Calculated properties

According to LAK, In2AuSb3 (space group Cm) (atomic ordering with Cm symmetry) (remark: doubtful: it includes the strain energy of another functional's geometry) has an energy relative to the Imm2 ordering of -5.660 meV/atom.
At the PBE+U level, Gd4Co7Ge6 (space group Im-3m) shows an E_f of -0.49 eV atom⁻¹.
According to r2SCAN, MoCoNi2 (space group F-43m) has an electronic density of states near the Fermi level (within about 0.2 eV) of 0.837 states/eV per atom, a Fermi-surface average of vF of 2.512 10⁵ m/s, a DOS spin polarization near EF of 7.33 % and a largest atomic spin magnetic moment of 1.641 μB.
At the PBE level, TiNbCN (space group R3m) shows an electronic density of states near the Fermi level (within about 0.2 eV) of 0.353 states/eV per atom, a Fermi-surface average of vF of 6.135 10⁵ m/s, an intraband plasma frequency ωp (isotropic average) of 6.354 eV, an unscreened plasma energy in the basal plane of 6.955 eV, an unscreened plasma frequency along c of 4.936 eV and a mean ρ0 × λ over crystal directions of 8.548 10⁻¹⁶ Ω m².
According to LAK, TaWO4 (space group P-421m) has an electronic density of states near the Fermi level (within about 0.4 eV) of 0.338 states/eV per atom.
According to PBE, zincblende InN (+2% axial strain in the [111] direction) (remark: without LO-TO splitting) has a highest-frequency Γ mode without LO–TO splitting of 431 1/cm. Experimentally, InN (F-43m) has a highest zone-centre phonon of 457 cm⁻¹ (film, Raman scattering).
According to PBEsol, β-Si3N4 (biaxially strained by +3.6% in the (0001) plane) has a strain-induced change in total energy of 44.53 meV/atom and a mean in-plane stress (negative in compression) of 18.22 GPa.
At the PBE level, Zn2SeTe (space group Pmmm) shows a θD from elastic constants of 271.3 K.
According to PBE, Mn3IrC (space group P-4m2) (with the lattice vectors of Mn3IrN) has a net magnetization of 0.00 Bohr magnetons per atom.
At the HSE06@PBE level, BaLaAlO4 (space group I4mm) (with the lattice vectors of SrLaAlO4) shows a calculated direct band gap of 4.504 eV.
At the MACE-MPA-0 (machine-learned potential) level, Cd6S5Se (space group Cm) (biaxially strained by +3% in the (001) plane) shows a strain-induced change in total energy of 8.234 meV/atom and a mean in-plane stress (negative in compression) of 1.629 GPa.
According to HSE06@PBE, rocksalt BaSe (biaxially strained by -0.75% in the (001) plane) has a calculated direct band gap of 2.929 eV. As measured, unstrained BaSe (NaCl structure, Fm-3m) has a smallest direct gap of 3.66 eV (2 K, at X).
According to PBE, La3Re2O10 (space group C2/m) (biaxially strained by -2.25% in the (001) plane) has a cell parameter a of 7.764 Å, a lattice constant b of 7.692 Å, a c of 7.405 Å, a mass per unit volume of 7.811 g/cc, an average nearest-neighbor distance of 2.033 Å and a shortest O–X distance (X in the first shell) of 1.882 Å. Measurements on La3Re2O10 (C2/m) find a = 7.901, b = 7.866, c = 7.115 Å (structure determination, on the paper's own axes).
At the SevenNet-l3i5 (machine-learned potential) level, VCr2N3 (space group R32) shows a G_VRH of 182.5 GPa, a polycrystalline Young's modulus (Hill) of 469.9 GPa, an elastic modulus C11 of 567.7 GPa, an elastic modulus C12 of 285.8 GPa, an elastic modulus C13 of 181.7 GPa and an elastic modulus C33 of 906.6 GPa.
According to PBEsol, TaVO5 (space group I4mm) has an atomic volume of 17.0 Å^3/atom. Measurements on TaVO5 (Pnma) find a volume of 16.19 Å³/atom (diffraction).
According to TPSS, Au2P3 (space group C2/m) has a calculated bandgap of 0.00 eV.
At the PET-OMat-S (machine-learned potential) level, TiNbPt4Al2 (space group P4/mmm) shows an elastic modulus C44 of 58.72 GPa.
According to PBE, Lu2ScGa9 (space group P-3m1) has a mass per unit volume of 7.679 g/cc, an average nearest-neighbor distance of 2.939 Å, a cell parameter a of 5.914 Å, a c of 7.299 Å and a mean distance d_avg of the 12 nearest atoms from the Ga site of 2.965 Å.
At the PBEsol level, Li16Ta2As8O (space group R-3) shows an E_f of -0.76 eV atom⁻¹.
At the PET-OMAD-S (machine-learned potential) level, WMo3N4 (space group P-6m2) (under +3.38% shear between [11-20] and [1-100]) shows a strain-induced change in total energy of 5.774 meV/atom and a σ_shear of 5.898 GPa.
According to r2SCAN, B2 HfRu has an elastic modulus C44 of 87.58 GPa, a Voigt-Reuss-Hill Poisson ratio ν_VRH of 0.280, an isotropic aggregate VP of 5.086 km s⁻¹, a transverse sound velocity vt of the polycrystalline aggregate of 2.812 km s⁻¹ and a θD from elastic constants of 364.5 K.
At the r2SCAN level, Y2O3 (space group P-421c) (biaxially strained by +0.8% in the (110) plane) shows a cell parameter a of 7.778 Å, a c of 5.952 Å, a mass per unit volume of 4.166 g/cc, an average nearest-neighbor distance of 2.168 Å, a shortest Y–X distance (X in the first shell) of 2.157 Å and a maximum first-shell Y–neighbour separation r_max of 2.342 Å. When unstrained Y2O3 (Ia-3) is measured, the density is 5.01 g/cm³ (theoretical density).
According to r2SCAN, pyrite-type NiAs2 (remark: without LO-TO splitting) has a highest-frequency Γ mode without LO–TO splitting of 275 1/cm.
According to PBE+U, Gd3Ag4Ge4 (space group Immm) has a net magnetization of 0.00 Bohr magnetons per atom.